Simulation summary

| formula | space group | case | functional | remark | result | lab value |
|---|---|---|---|---|---|---|
| GaAl3BAs5 | R3m | +1.5% biaxial strain in the (0001) plane | DD-r2SCANH+SOC | - | calculated band-gap energy 0.75 eV | - |
| AlNi4Sc | #65 | - | MACE-MPA-0 (machine-learned potential) | without LO-TO splitting | highest-frequency Γ mode without LO–TO splitting 416 cm-1 | - |
| BaLaPd2 | P4/mmm | - | r2SCAN | - | a-axis length 3.770 Å; length of lattice vector c 7.591 Å; density 7.525 g cm⁻³; average nearest-neighbor distance 3.179 Å | - |
| AlCuPtAg | #47 | - | SCAN | - | electronic DOS in a window of about ±0.2 eV centered on the Fermi energy 0.339 states/eV per atom; mean carrier speed at the Fermi energy 7.659 10⁵ m/s | - |
| NiRu5 | #187 | - | PET-OMat-S (machine-learned potential) | - | softest optical mode frequency at q = 0 (negative if unstable) 81.93 cm-1 | - |
| NbZrN2 | #123 | applied [110]–[001] shear of +3.38% | PBEsol | - | electronic DOS in a window of about ±0.2 eV centered on the Fermi energy 0.439 states/eV per atom; mean carrier speed at the Fermi energy 8.406 10⁵ m/s; strain energy Es 4.100 meV atom⁻¹; shearing stress (τ) 3.741 GPa | - |
| TlSe-type InTlTe2 | - | under an applied pressure of 1.5 GPa | r2SCAN | - | average volume per atom 32.2 Å³ per atom | InTlTe2 (I4/mcm) at ambient pressure: volume = 32.28 Å³/atom (diffraction) |
| Rb2NaInI4 | P2/m | -1.5% biaxial strain in the (100) plane | r2SCAN | - | calculated band-gap energy 3.10 eV | - |